{"formula": "ordered In₀.₄Al₀.₆P₀.₂As₀.₈", "sg": "Imm2, No. 44", "case": "(001) plane strained biaxially by +3%", "xc": "GW (G0W0 from HSE06)", "calculated electronic band gap [eV]": 1.85}
{"formula": "CaGe₂Te₃", "sg": "Immm, No. 71", "xc": "HSE06", "calculated electronic band gap [eV]": 1.17}
{"formula": "Mg₂Y₆N", "sg": "Fm3̄m, No. 225", "xc": "HSE06", "calculated electronic band gap [eV]": 0.00}
{"formula": "TiCuSi", "sg": "P6₃/mmc, No. 194", "xc": "HSE12s", "calculated electronic band gap [eV]": 0.00}
{"formula": "V3GeC", "sg": "Cmcm", "xc": "TM", "calculated electronic band gap [eV]": 0.00}
{"formula": "L10 PtMn", "case": "+2.25% strain along [100], no Poisson relaxation", "xc": "HSE06", "calculated electronic band gap [eV]": 0.00, "expt.": "unstrained PtMn (P4/mmm): band gap 0 eV (metallic, no gap)"}
{"formula": "ordered Ga₀.₆₂₅Al₀.₃₇₅Te₀.₃₇₅Se₀.₆₂₅", "sg": "P3m1, No. 156", "case": "[112̄0]–[11̄00] shear strain: +3.6%", "xc": "Hartree-Fock", "calculated electronic band gap [eV]": 6.12}
{"formula": "AuSbS", "sg": "C2/m, No. 12", "xc": "HSE06", "calculated electronic band gap [eV]": 0.00}
{"formula": "sulfur", "sg": "C2/m, No. 12", "xc": "GW (G0W0 from HSE06)", "calculated electronic band gap [eV]": 2.01, "expt.": "S (native sulfur, Fddd): band gap 2.6 eV (approximate)"}
{"formula": "ordered Fr₄Zr₀.₅Ti₀.₅Te₄", "sg": "Amm2, No. 38", "xc": "HSE06", "calculated electronic band gap [eV]": 2.61}
{"formula": "CaMg₂As₂O₈", "sg": "R3̄, No. 148", "xc": "revM06", "calculated electronic band gap [eV]": 7.46}
{"formula": "Sr₂PtPdPb₄", "sg": "Amm2, No. 38", "xc": "PBEsol", "calculated electronic band gap [eV]": 0.00}
{"formula": "ZrSn₃S₈", "sg": "P3m1, No. 156", "xc": "HSE06+D3(BJ)", "calculated electronic band gap [eV]": 1.90}
{"formula": "EuCo4P3", "sg": "P4/mmm", "case": "+2% biaxial strain in the (001) plane", "xc": "HSE06", "calculated electronic band gap [eV]": 0.00}
{"formula": "C2H4N2Se2", "sg": "P21/c", "xc": "CAM-B3LYP", "calculated electronic band gap [eV]": 5.49}
{"formula": "Ti₄CoCu", "sg": "P4/mmm, No. 123", "case": "(110) plane strained biaxially by -1%", "xc": "PBEsol+DMFT", "calculated electronic band gap [eV]": 0.00}
{"formula": "BaZrN₂", "sg": "P4/nmm, No. 129", "case": "+3% strain along [001], no Poisson relaxation", "xc": "r²SCAN+rVV10", "calculated electronic band gap [eV]": 1.49, "expt.": "unstrained BaZrN2 (P4/nmm): band gap 1.97 eV (polycrystal, optical absorption edge)"}
{"formula": "Ag₃AsS₃Te", "sg": "R3m, No. 160", "xc": "r2SCAN", "calculated electronic band gap [eV]": 0.80}
{"formula": "CaLa₂ZrO₆", "sg": "R3̄, No. 148", "xc": "DD-r²SCANH", "calculated electronic band gap [eV]": 6.81}
{"formula": "In₂AlP₂As", "sg": "P3m1, No. 156", "case": "+1.6% (0001) biaxial strain, out-of-plane dimension fixed", "xc": "HSE06", "calculated electronic band gap [eV]": 1.27}
{"formula": "LaLiCu₂Ni₂", "sg": "P3̄m1, No. 164", "case": "(101̄0) plane strained biaxially by +2%", "xc": "N12", "calculated electronic band gap [eV]": 0.00}
{"formula": "Ni5In2", "sg": "Cccm", "xc": "WC", "calculated electronic band gap [eV]": 0.00}
{"formula": "NpIr2Si2", "sg": "P4/nmm", "xc": "HSE06", "remark": "not the ground state", "calculated electronic band gap [eV]": 0.00}
{"formula": "VPtGa", "sg": "Cmcm, No. 63", "case": "uniaxially strained by -1.5% along [010]", "xc": "PBEsol", "calculated electronic band gap [eV]": 0.00}
{"formula": "ScAg₅As", "sg": "P4/mmm, No. 123", "case": "(001) plane strained biaxially by -1%", "xc": "HSE06", "calculated electronic band gap [eV]": 0.00}
{"formula": "C₄H₉NO₂Se", "sg": "P1̄, No. 2", "xc": "HSE06+D3(BJ)", "calculated electronic band gap [eV]": 5.13}
{"formula": "PdAu", "sg": "Pm3̄m, No. 221", "xc": "TPSS", "calculated electronic band gap [eV]": 0.00}
{"formula": "TiHg", "sg": "P4/nmm", "xc": "r²SCAN+SOC", "calculated electronic band gap [eV]": 0.00}
{"formula": "beta-indium monoselenide", "case": "uniaxially strained by +2% along [0001]", "xc": "DD-r²SCANH", "calculated electronic band gap [eV]": 1.73, "expt.": "InSe (P63/mmc): band gap 1.34 eV (as the energy of the lowest free exciton, at 17 K, by optical absorption, on a single crystal)"}
{"formula": "HfTi2S6", "sg": "P-31m", "xc": "HSE06+D3(BJ)", "calculated electronic band gap [eV]": 1.03}
{"formula": "ordered In₀.₂₅Al₀.₅Ga₀.₂₅Sb₀.₇₅As₀.₂₅", "sg": "Pm, No. 6", "xc": "r2SCAN", "calculated electronic band gap [eV]": 0.00}
{"formula": "Sr₂RuS₄", "sg": "I4/mmm, No. 139", "case": "P = 4 GPa", "xc": "HSE06", "calculated electronic band gap [eV]": 0.00}